DFT results

According to PBEsol, CaZrPd4Bi2 [R-3m, rhombohedral] (P = 2 GPa) has a volumetric strain of -2.163 %.

At the HSE06@PBE level, CdZn2Te3 [P3m1, trigonal] (under uniaxial strain of +2% in the [1-100] direction, other dimensions fixed) shows a theoretical direct band gap of 1.366 eV.

According to PET-MAD-S 1.6 (machine-learned potential), Sn4S7Se [R3m] has a Voigt–Reuss–Hill shear modulus of 27.69 GPa, a Hill Young's modulus E_H of 69.15 GPa, an elastic stiffness constant C11 of 86.40 GPa, an elastic stiffness constant C12 of 26.76 GPa, an elastic stiffness constant C13 of 22.39 GPa and an elastic stiffness constant C33 of 96.86 GPa.

At the SCAN level, bismuth monoiodide [Pm-3m, cubic] (remark: doubtful: it includes the strain energy of another functional's geometry) shows a ΔE_f of 0.27 eV atom⁻¹. When BiI (C2/m) is measured, the formation enthalpy is -13.33 kcal/mol (298 K).

At the PBE level, Mn3Co [P4/mmm, tetragonal] (remark: doubtful) shows a DOS within ~0.2 eV of E_F of 0.939 states/eV per atom, an average electron speed at the Fermi level of 2.091 10⁵ m/s, an electron spin polarization in an energy window around E_F of 67.58 % and a largest local magnetic moment (spin contribution) of 2.710 μB.

According to PBE+D3(BJ), Sb2STe2 [C2/m, monoclinic] has a min. Sb–1NN distance of 2.641 Å and a distance from Sb to its farthest first-shell neighbor of 3.156 Å.

According to PBEsol, ordered Cd0.8Zn0.2Te [Imm2, orthorhombic] has a theoretical E_gap of 0.61 eV. Experimentally, Cd0.8Zn0.2Te (alloy, F-43m) has a band gap of 1.57 eV (300 K, optical transmission cut-on).

At the PBEsol level, ThRh2 [Fd-3m] shows a DOS within ~0.2 eV of E_F of 0.919 states/eV per atom, a Voigt–Reuss–Hill shear modulus of 56.82 GPa, a Hill Young's modulus E_H of 154.5 GPa, an elastic stiffness constant C11 of 229.1 GPa, an elastic stiffness constant C12 of 160.8 GPa and an elastic stiffness constant C44 of 79.87 GPa.

According to r2SCAN, an atomically thin sheet of bismuth trisulfide (keeping the Bi2Se3 lattice) has a hole effective mass m_h* harmonically averaged over directions of 1.325 m_0.

According to PBE, Ga2Al2As3Bi [Pm, monoclinic] has a min. Al–1NN distance of 2.472 Å and a distance from Al to its farthest first-shell neighbor of 2.691 Å.

According to PBEsol, ordered CdS0.25Se0.5Te0.25 [Pm, monoclinic] ((001) plane strained biaxially by -2%) has a strain energy per atom of 5.331 meV atom⁻¹ and an average of the two in-plane principal stresses (tension taken as positive) of -1.362 GPa.

According to PBE, Ti10V3Ge [P63/mmc, hexagonal] has a lattice constant a of 7.944 Å and a unit cell dimension c of 8.542 Å.

At the PBE level, an atomically thin sheet of WSeTe (biaxial strain ε_∥ = +3%) shows a lowest zone-center optical phonon frequency (negative if imaginary) of 133.7 cm⁻¹.

According to LDA, cubic tricobalt tetraoxide has a largest local magnetic moment (spin contribution) of 2.114 μB. In the lab, it shows an ordered moment of 3.4 μB (spinel, for Co, neutron diffraction).

At the PBE level, an atomically thin sheet of ordered BiAsSe0.5TeS1.5 (keeping the Bi2Sb2SeTe2S3 lattice) (remark: doubtful) shows an electron affinity (EA) of 5.18 eV.

According to PBE, ordered Sn0.25Si0.75O2 [Pmm2, orthorhombic] (+2% [001] uniaxial strain) has a theoretical E_gap of 2.88 eV.